K2MoO3(SeO3) (P21/c): calculated and measured properties

Volume. Calculations give 16.39 Å³/atom with r²SCAN. In the lab it is 16.50 Å³/atom (diffraction).